r2SCAN run on monoclinic C₂H₈AsNO₆ [P2₁/c] finished: r2SCAN band gap without spin-orbit coupling = 4.99 eV
r2SCAN run on triclinic RbLiSeO₃·2H₂O [P1] finished: r2SCAN band gap without spin-orbit coupling = 5.02 eV
r2SCAN run on orthorhombic Na₂Pd₃O₄ [Immm] finished: r2SCAN band gap without spin-orbit coupling = 0.58 eV
r2SCAN run on Sr2SBr2 [P-3m1] finished: r2SCAN band gap without spin-orbit coupling = 3.95 eV
r2SCAN run on monoclinic Pb₂TiO(AsO₄)₂ [P2₁/c] finished: r2SCAN band gap without spin-orbit coupling = 2.91 eV
r2SCAN run on RbAs4O6F [P6/mmm] finished: r2SCAN band gap without spin-orbit coupling = 3.75 eV
r2SCAN run on monoclinic CeTaO₄Br [C2/m] finished: r2SCAN band gap without spin-orbit coupling = 0.77 eV
r2SCAN run on C22H18Br4O4 [C2/m] finished: r2SCAN band gap without spin-orbit coupling = 0.40 eV
r2SCAN run on monoclinic Bi₄(P₂Se₆)₃ [P2₁/c] finished: r2SCAN band gap without spin-orbit coupling = 1.56 eV
r2SCAN run on triclinic C₁₈H₁₄BrN [P1] finished: r2SCAN band gap without spin-orbit coupling = 3.20 eV
r2SCAN run on TlAsBr3 [C2/m] finished: r2SCAN band gap without spin-orbit coupling = 2.23 eV
r2SCAN run on monoclinic C₁₄H₁₅ClN₂ [P2₁] finished: r2SCAN band gap without spin-orbit coupling = 3.52 eV
r2SCAN run on orthorhombic ordered CdTe₀.₇₅S₀.₂₅ [Pmn2₁] finished: r2SCAN band gap without spin-orbit coupling = 1.26 eV
r2SCAN run on monoclinic C₁₆H₁₄Cl₂Cu₂N₂O₂ [P2₁/c] finished: r2SCAN band gap without spin-orbit coupling = 1.61 eV
r2SCAN run on Mg2ZnSb2 [P3m1] finished: r2SCAN band gap without spin-orbit coupling = 0.17 eV
r2SCAN run on orthorhombic K₂Se₃ [Cmc2₁] finished: r2SCAN band gap without spin-orbit coupling = 0.94 eV
r2SCAN run on monoclinic KB₅O₇(OH)₂ [P2₁/c] finished: r2SCAN band gap without spin-orbit coupling = 6.56 eV
r2SCAN run on triclinic C₃₄H₃₁NO₂ [P1] finished: r2SCAN band gap without spin-orbit coupling = 4.12 eV
r2SCAN run on FrPb2Cl5 [I4/mcm] finished: r2SCAN band gap without spin-orbit coupling = 4.26 eV
r2SCAN run on trigonal MgZn₂O₃ [P3̄m1] finished: r2SCAN band gap without spin-orbit coupling = 2.62 eV; vs experimental value: MgZn2O3 (alloy, P63mc): band gap = 3.99 eV (film, optical transmission)
r2SCAN run on trigonal NaBiHgF₆ [P3] finished: r2SCAN band gap without spin-orbit coupling = 3.62 eV
r2SCAN run on tetragonal FrNa₂NbO₄ [I4̄2m] finished: r2SCAN band gap without spin-orbit coupling = 4.11 eV
r2SCAN run on triclinic Ag₁₄Mg₂Te₉ [P1̄] finished: r2SCAN band gap without spin-orbit coupling = 0.29 eV
r2SCAN run on tetragonal Pb₂HfTiO₆ [I4mm] finished: r2SCAN band gap without spin-orbit coupling = 2.64 eV